r2SCAN+D3 gives Na2ZnGe2Se6 [I4/mcm] a volume per atom of 25.4 A^3/atom. When it is measured, the volume is 25.62 Å³/atom (293 K, diffraction).
HSE06 hybrid DFT gives BiSeI [Pnma] (remark: it relaxed far from the starting structure) a volume per atom of 36.5 A^3/atom. In experiments on it, the volume is 32.34 Å³/atom (293 K, diffraction).
RPBE predicts that K6Yb3P5S20 [C2/c] has a volume per atom of 32.1 A^3/atom.
r2SCAN+D4 predicts that RbBiGeS4 [P21/c] has a volume per atom of 27.3 A^3/atom. In the lab, it shows a volume of 27.41 Å³/atom (153 K, diffraction).
DFT-LDA predicts that fluorite-type LuH2 [Fm-3m] has a volume per atom of 9.9 A^3/atom. In the lab, it shows a volume of 10.62 Å³/atom (diffraction).
DFT (PBE) gives modified-fluorite RuO2 a volume per atom of 9.7 A^3/atom. Experiment gives RuO2 (P42/mnm) a volume of 10.46 Å³/atom (diffraction).
PBE+D3 predicts that KV4O10 [Cmcm] has a volume per atom of 13.3 A^3/atom. Experimentally, it has a volume of 13.26 Å³/atom (diffraction).
DFT (PBEsol) gives AlB2-type LuB2 a volume per atom of 10.9 A^3/atom. Experimentally, LuB2 (P6/mmm) has a volume of 11.26 Å³/atom (diffraction).
LAK predicts that anti-NiAs-type CrH has a volume per atom of 8.4 A^3/atom.
r2SCAN meta-GGA gives rhombohedral Bi2Se3 a volume per atom of 30.3 A^3/atom. In experiments on it, the volume is 28.38 Å³/atom (diffraction).
optB86b-vdW predicts that TlBiS2 [R-3m] has a volume per atom of 26.9 A^3/atom. Experimentally, it has a volume of 26.59 Å³/atom (295 K, diffraction).
SCAN predicts that Cs2SnI6 double perovskite has a volume per atom of 45.4 A^3/atom. Measurements on it find a volume of 43.67 Å³/atom (293 K, diffraction).
BLYP gives β1-Ni3Si a volume per atom of 11.3 A^3/atom.
HSE06 hybrid DFT gives C15 ScAl2 [Fd-3m] a volume per atom of 18.0 A^3/atom.
DFT (PBE) gives rhombohedral CsGeBr3 a volume per atom of 38.2 A^3/atom.
r2SCANh gives D023 ZrAl3 [I4/mmm] a volume per atom of 17.2 A^3/atom. Experimentally, it has a volume of 17.34 Å³/atom (diffraction).
DFT (PBEsol) predicts that Y3Sc2Al3O12 [Ia-3d] has a volume per atom of 11.6 A^3/atom. As measured, it has a volume of 11.55 Å³/atom (diffraction).
revTPSS predicts that Pt5Se4 [P21/c] has a volume per atom of 18.5 A^3/atom. Experiment gives it a volume of 18.35 Å³/atom (diffraction).
vdW-DF-cx predicts that AuCu3-type TmIn3 has a volume per atom of 23.4 A^3/atom. In the lab, it shows a volume of 23.72 Å³/atom (diffraction).
rev-vdW-DF2 predicts that portlandite Ca(OH)2 has a volume per atom of 10.7 A^3/atom. In the lab, it shows a volume of 10.97 Å³/atom (298 K, diffraction).
r2SCAN meta-GGA predicts that Li2In2GeS6 [Cc] has a volume per atom of 23.0 A^3/atom. In experiments on Li2In2GeS6 (Cc), the volume is 22.29 Å³/atom (296 K, diffraction).
r2SCAN0 predicts that ferrite (Fe) has a volume per atom of 12.2 A^3/atom. As measured, it has a volume of 11.73 Å³/atom (diffraction).
DFT (PBE) predicts that LaAl [Cmcm] has a volume per atom of 26.6 A^3/atom.
HSE06 hybrid DFT gives Y5Pb3 [P63/mcm] a volume per atom of 29.3 A^3/atom.